{"formula": "C₂H₈AsNO₆", "sg": "P2₁/c", "xc": "r2SCAN+rVV10", "volume [Å³ per atom]": 8.8, "lab value": "volume 9.17 Å³/atom (293 K, diffraction)"}